Calculated properties

[RPBE+D3] dibismuth tritelluride, two-dimensional (2D) nanosheet, +3% uniaxial strain along a shortest lattice vector: calculated band gap = 0.90 eV
[r2SCAN+rVV10] Sn₃Ge₇ [R3m]: calculated band gap = 0.00 eV
[DFT-HSE06] AgSrAs [P4₂/mmc]: calculated band gap = 1.16 eV
[mBJ] CdZn₄Se₅ [I4̄m2]: calculated band gap = 2.66 eV; vs lab value: Cd0.2Zn0.8Se (alloy, zincblende, F-43m): band gap = 2.37 eV (film, 300 K, spectroscopic ellipsometry)
[DFT (LDA)] CdHg2S3 [P3m1]: calculated band gap = 0.00 eV
[DFT-r2SCAN] BST 50/50 [Pm], +2.4% biaxial strain in the (001) plane: calculated band gap = 2.21 eV; vs lab value: BaSrTi2O6 (alloy, Pm-3m): band gap = 3.46 eV (film, optical absorption edge)
[vdW-DF2] PdCd₃ [Pm3̄m], -3% uniaxial strain along [001]: calculated band gap = 0.00 eV
[GW (G₀W₀@PBE)] Al₂TaNbO₈ [Cm]: calculated band gap = 5.69 eV
[DFT-PBEsol] Ca₂Pd₃Ge [R3̄m]: calculated band gap = 0.00 eV
[SCAN] GeCdSeTe [P6̄m2], on the lattice of GeZnSeTe: calculated band gap = 0.00 eV
[DFT-r2SCAN] Hf2NbN3 [P-3m1]: calculated band gap = 0.00 eV
[PBE0@PBE] GeSi₃O₈ [Pmmm], -1% uniaxial strain along [001]: calculated band gap = 6.84 eV
[DFT-HSE06] mercury oxide [P6₃mc]: calculated band gap = 0.00 eV; vs lab value: HgO (Pnma): band gap = 2.2 eV (at an unstated temperature)
[DFT-HSE06] CdZnO₂ [P3m1], -2% uniaxial strain along [0001]: calculated band gap = 1.26 eV
[DFT-r2SCAN] platinum diphosphide [C2/c]: calculated band gap = 0.28 eV
[GFN1-xTB (tight binding)] Si₇C₄Ge₃ [R3m], at 0.5 GPa: calculated band gap = 0.00 eV
[PW91] TiNbCN [R3m]: calculated band gap = 0.00 eV
[DFT-PBE] TiMoN₂ [P6̄m2], +2% biaxial strain in the (0001) plane: calculated band gap = 0.00 eV
[AM05] Ga₃AlAs₄ [Cm], Cm order with 46% unlike pairs: calculated band gap = 0.70 eV; vs lab value: Ga0.75Al0.25As (alloy, F-43m): band gap = 1.81 eV (film, 300 K, direct, reflectivity)
[DFT-PBE] SiSn [Cm], -2% uniaxial strain along [010]: calculated band gap = 0.00 eV
[MS2] NiCu4 [R-3m]: calculated band gap = 0.00 eV; vs lab value: Cu0.8Ni0.2 (alloy): band gap = 0 eV (metallic, no gap)
[DFT-PBE] Ni₂CuInBi [P3m1]: calculated band gap = 0.00 eV
[r2SCAN+D4] 2H-aluminum monophosphide: calculated band gap = 2.29 eV; vs lab value: AlP (F-43m): band gap = 2.45 eV (300 K, indirect)
[rSCAN] YC2 [P6/mmm], on the lattice of YB2: calculated band gap = 0.00 eV; vs lab value: unstrained YC2 (I4/mmm): band gap = 0 eV (a metal, no gap)